DFT results

ScMo₂B₆ [P6/mmm, #191]
functional: PET-OMat-S (machine-learned potential)
mean atomic volume: 9.1 Å3/atom

CoCu2SiSe4 [I-42m]
functional: MACE-MPA-0 (machine-learned potential)
remark: not the ground state
mean atomic volume: 21.1 Å3/atom

SrH2SeS [P3m1]
functional: LDA
mean atomic volume: 21.0 Å3/atom

Mg₂Cd₃Se₃Te₂ [R3m, #160], -2.4% uniaxial strain along [0001]
functional: r²SCAN
mean atomic volume: 30.1 Å3/atom

Hf₂ZrLiN [P4/mmm, #123]
functional: PET-OMat-S (machine-learned potential)
mean atomic volume: 17.5 Å3/atom

ordered CuTe₀.₅S₀.₅ [Cmc2₁, #36]
functional: PET-OMAD-S (machine-learned potential)
mean atomic volume: 19.8 Å3/atom

Pd9AlIn2 [Immm], +1.6% biaxial strain in the (001) plane
functional: r²SCAN
mean atomic volume: 15.7 Å3/atom

Si2SnGe [Cc]
functional: HSE06
mean atomic volume: 23.9 Å3/atom

ScCu2In3 [P6/mmm]
functional: PET-OMat-S (machine-learned potential)
mean atomic volume: 20.4 Å3/atom

GePb₄C₄Sn [I4̄, #82]
functional: PBEsol
mean atomic volume: 19.9 Å3/atom

MgPbSeS [P1, #1]
functional: r2SCAN+rVV10
mean atomic volume: 25.7 Å3/atom

PbGe4C [I-4m2], at 3 GPa
functional: r²SCAN
mean atomic volume: 20.6 Å3/atom

BaAu₂P₄ [Fddd, #70], +1% biaxial strain in the (010) plane
functional: N12
mean atomic volume: 22.6 Å3/atom
measured: unstrained BaAu2P4 (Fddd): volume 22.54 Å³/atom (293 K, diffraction)

CdHg₃S₃Se [R3m, #160]
functional: r²SCAN
mean atomic volume: 26.7 Å3/atom

ordered In₀.₅Ga₀.₅Sb [P4̄m2, #115], 2 + 2 superlattice
functional: PBEsol
mean atomic volume: 31.6 Å3/atom

YHfP₂ [C2/m, #12]
functional: PBEsol
mean atomic volume: 19.4 Å3/atom

KCu₂BiCl₆ [R3̄, #148]
functional: PET-OMAD-S (machine-learned potential)
mean atomic volume: 28.2 Å3/atom

LaVO4 [I41/a]
functional: PBEsol
mean atomic volume: 13.2 Å3/atom
measured: LaVO4 (P21/c): volume 13.90 Å³/atom (293 K, diffraction)

ZrS₂Br₂ [C2/m, #12], +1% biaxial strain in the (001) plane
functional: rVV10
mean atomic volume: 27.0 Å3/atom

AlSbSiS [P3m1]
functional: rev-vdW-DF2
mean atomic volume: 25.7 Å3/atom

6H-SiC, +0.8% biaxial strain in the (0001) plane
functional: MEAM (force field)
mean atomic volume: 10.5 Å3/atom
measured: unstrained SiC (6-layer polytype, P63mc): volume 10.36 Å³/atom (diffraction)

NaLiCdSnS₃Se [P1, #1]
functional: PBEsol+D3
mean atomic volume: 24.4 Å3/atom

cubic double perovskite Pb₂InNbO₆
functional: PBEsol
mean atomic volume: 13.7 Å3/atom

ordered Ge₀.₇₅Si₀.₂₅ [Pmma, #51]
functional: rVV10
mean atomic volume: 23.3 Å3/atom

Rb2NaGaI4 [P2/m], at 2 GPa
functional: PET-MAD-S 1.6 (machine-learned potential)
mean atomic volume: 37.2 Å3/atom

Ba₂BiBr [C2/m, #12]
functional: SevenNet-0 (machine-learned potential)
mean atomic volume: 42.7 Å3/atom

Li₂LaAlO₄ [I4̄2m, #121], +1.6% biaxial strain in the (110) plane
functional: LDA
mean atomic volume: 11.0 Å3/atom

Pb₃SSe₂ [C2/m, #12]
functional: PET-OMat-S (machine-learned potential)
mean atomic volume: 29.0 Å3/atom

In₂AlGaTe₄ [I4̄2m, #121]
functional: PET-MAD-S 1.6 (machine-learned potential)
mean atomic volume: 31.5 Å3/atom

Mg₆AgGa [I4/mmm, #139]
functional: PBEsol
mean atomic volume: 20.4 Å3/atom

K2N3Br [P4/mbm]
functional: r²SCAN
mean atomic volume: 21.4 Å3/atom

Mg₂Y₂CuAu₃ [I4mm, #107]
functional: vdW-DF
mean atomic volume: 20.6 Å3/atom